ScAlN2 (R3m), at 3 GPa | PBE0 | computed VBM–CBM gap 4.91 eV
TiPdPb (F-43m) | r2SCANh | computed VBM–CBM gap 0.79 eV
Ga4PAsSb2 (R3m), at 4.5 GPa | HSE06 hybrid DFT (remark: doubtful) | computed VBM–CBM gap 0.27 eV
ZnCdSb4 (Pc) | DFT (PBEsol) | computed VBM–CBM gap 0.56 eV
NaCuSe (Cmcm), pressure: 6 GPa | HSE06 hybrid DFT | computed VBM–CBM gap 2.34 eV
titanium mononitride (P-6m2) | OFR2 | computed VBM–CBM gap 0.00 eV; vs experimental value: TiN (phase not stated): band gap = 0 eV (metallic, no gap)
SrZrSi2O7 (C2) | HSE06 hybrid DFT | computed VBM–CBM gap 6.47 eV
ordered Ga0.75Al0.25N (P-43m), +0.8% (001) biaxial strain | DD-r2SCANH | computed VBM–CBM gap 3.99 eV; vs experimental value: Ga0.75Al0.25N (alloy): optical gap = 4.2 eV (film, nanostructure, 10 K, approximate absorption edge, waveguide layer in GaN quantum dot heterostructure, photoluminescence excitation)
Ti2TaMo3 (Cmmm), +1% uniaxial strain along [100] | HSE06 hybrid DFT | computed VBM–CBM gap 0.00 eV
TaVMn4Ga2 (I4/mmm) | r2SCAN meta-GGA (remark: doubtful) | computed VBM–CBM gap 0.00 eV
Rb2PdF2Br2 (Pmm2) | r2SCAN+D3(BJ) | computed VBM–CBM gap 1.46 eV
OCl2 (I41/amd) | HSE06+D3(BJ) | computed VBM–CBM gap 3.03 eV
TaMn4Ru (F-43m), -1% (111) biaxial strain | HSE06 hybrid DFT | computed VBM–CBM gap 0.00 eV
ZnSiPSb (Cc), +1.5% biaxial strain in (001), no Poisson relaxation | HSE06 hybrid DFT | computed VBM–CBM gap 1.43 eV
Ga4NP2Sb (P3m1), under uniaxial strain of +1% in the [1-100] direction | HSE06 hybrid DFT | computed VBM–CBM gap 0.00 eV
LiSrAs (P-6m2) | PBE0@PBE | computed VBM–CBM gap 1.94 eV
Ca3Al2As4 (C2/c) | MN12-SX | computed VBM–CBM gap 1.92 eV
ordered AlAs0.4Sb0.6 (I-4m2) | HSE06 hybrid DFT | computed VBM–CBM gap 1.69 eV
Mn3CoSn8 (P422) | r2SCAN meta-GGA | computed VBM–CBM gap 0.00 eV
BaPtInSn2 (Imm2), +1.6% (001) biaxial strain | r2SCAN meta-GGA | computed VBM–CBM gap 0.00 eV
Cd3SeTe2 (Pmm2) | HSE06 hybrid DFT | computed VBM–CBM gap 1.30 eV
KAuO (I4/mmm) | r2SCAN meta-GGA | computed VBM–CBM gap 1.83 eV
InGa2AlSb4 (I-42m) | rVV10 | computed VBM–CBM gap 0.00 eV
SrO (P63/mmc) | DFT-LDA | computed VBM–CBM gap 2.86 eV; vs experimental value: SrO (Fm-3m): band gap = 5.7 eV